Calculated properties

## bismite (bismuth oxide)
GW (G0W0 from r2SCAN) results
computed band gap: 3.01 eV
measured: band gap 2.9 eV

## monoclinic Si3CSn2 (Cm)
HSE06 results
computed band gap: 0.00 eV

## AuAg4, (10-11) film, about 10 Å thick ({733} on the underlying cubic axes), with Li for the outermost Ag
HSE06 results
computed band gap: 0.00 eV

## CoPtCu2 (P4mm), (110) surface, 5.6 Å film
HSE06 results
computed band gap: 0.00 eV

## cubic ordered CdS0.25Te0.75 (P-43m)
HSE06 results
computed band gap: 1.41 eV

## monoclinic ordered Cs0.5K0.5IO3 (Pm)
GW (G0W0 from HSE06) results
computed band gap: 5.11 eV

## cubic copper(I) tetracyanoborate (P-43m)
evGW0@PBEsol results
computed band gap: 5.76 eV

## monoclinic barium titanate (001) (P21/m), 6.3 Å film
HSE06 results
computed band gap: 5.14 eV
measured: bulk BaTiO3 (P4mm): band gap 3.2 eV

## monoclinic Hf2CoAu (100) (P21/m), 10.0 Å film
HISS results
computed band gap: 0.00 eV

## Hf6MnZn5 (Immm)
HSE06 results
computed band gap: 0.00 eV

## tetragonal TaRu2 (I41/amd)
HSEsol results
computed band gap: 0.00 eV

## orthorhombic Ta3WC2N2 (Pmm2)
PBEsol results
computed band gap: 0.00 eV